Computed values

SnGe₄Si(010) (Cm, no. 8), 6.1 Å slab, dangling bonds saturated with H by r2SCAN → E_surf with the bulk solid and H₂ molecules as reference states 0.298 J/m²
Ge₂Si₂C(010) (Cm, no. 8), slab thickness = 3.6 Å by LDA → valence band maximum below the vacuum level 5.0 eV
LiBr (P4₂/mnm, no. 136), tellurium substituting for bromine (Te(Br)), 1 of 16 replaced by LDA (remark: doubtful: it includes the strain energy of another functional's geometry) → ΔE_sub 3.7 eV
monoclinic Cu₂SiS₃, silver substituting for silicon (Ag(Si)), 1 of 6 replaced by HSE06 → theoretical maximum gap around the Fermi energy 1.988 eV, theoretical energy gap between occupied and unoccupied states 0.000 eV [expt.: undoped Cu2SiS3 (Cc): band gap = 2.56 eV (powder)]